First-principles data

Ti2CSi in Imm2; DFT-PBEsol; electronic density of states near the Fermi level (within about 0.2 eV) 0.891 states/eV per atom; Fermi velocity averaged over the Fermi surface 2.086 10⁵ m/s
monoclinic ZnSnF₆ (zinc hexafluorostannate) in Pm, Hf-on-Sn substitution, 1 out of 4; WC (remark: doubtful: it includes the strain energy of another functional's geometry); ΔE_sub -7.6 eV
CaSiGe in R3m, (11-20) surface, 5.8 Å film; DFT (r2SCAN); calculated bandgap 0.0 eV
ThCr2Si2-type BaRu₂As₂ in I4/mmm, neutral vacant Ru site, supercell size: 25 atoms, reference: pure elements; DFT (LDA) (remark: doubtful: it includes the strain energy of another functional's geometry); E_form 1.1 eV
KSbS2 in C2/c; DFT (r2SCAN); length of lattice vector a 8.857 Å; unit cell dimension b 9.195 Å; unit-cell edge length c 6.898 Å; D_calc 3.134 g/cm3; avg. NN distance r_NN 2.637 Å; β (conventional cell) 121.9 deg; vs measured: a = 8.75, b = 8.98, c = 6.84 Å (on the paper's own axes), density = 3.26 g/cm³ (monoclinic, X-ray density)
BiSbSe3 in R3m, sheet, 2 layers; RPBE+D3; calculated minimum direct band gap 0.493 eV
trigonal TiSiC₂ in P3m1; DFT-PBEsol; calculated max. energy gap near E_F 1.036 eV; calculated energy gap between occupied and unoccupied states 1.036 eV
zinc-blende aluminum arsenide, (110) face, 6.0 Å thick; WC; electron affinity (EA) 5.1 eV; vs measured: AlAs (F-43m): electron affinity = 3.5 eV (approximate value)
rhombohedral Cd₄SeTe₃ in R3m, Hg-on-Cd substitution (site 3 of 4), 1 out of 16; DFT-PBEsol; ΔE_sub 0.7 eV
tetragonal SnSi₂ in I4₁/amd, (101) face, 8.0 Å layer with hydrogen surface passivation; DFT (r2SCAN); calculated bandgap 1.0 eV
orthorhombic GeSnO₄ in Cmmm, Bi-on-Ge substitution, 1 out of 4; DFT (LDA) (remark: doubtful: it includes the strain energy of another functional's geometry); ΔE_sub 3.8 eV
monoclinic HfZrSe₄ in P2/m; PBE+D3(BJ); cell volume per atom 24 Å^3/atom
tetragonal MgO (magnesium oxide) in P4₂/mnm, Fe-on-Mg substitution, 1 out of 16; DFT-PBEsol (remark: doubtful: it includes the strain energy of another functional's geometry); ΔE_sub 3.5 eV
Ga4Te2SeS, sheet; hybrid DFT (HSE06) (remark: doubtful); electron affinity (EA) 3.9 eV
4H-copper in P6₃/mmc, (0001) face, 18.7 Å thick; DFT-PBEsol (remark: doubtful: the k-mesh, or the interpolation on it, may be too coarse); surface energy 1.6 J m-2; vs measured: Cu (Fm-3m): mean surface energy = 1.78 J/m²
rhombohedral HfTaC₂ in R3̄m, (101̄0) face, 5.5 Å thick; rev-vdW-DF2; electronic density of states near the Fermi level (within about 0.2 eV) 0.570 states/eV per atom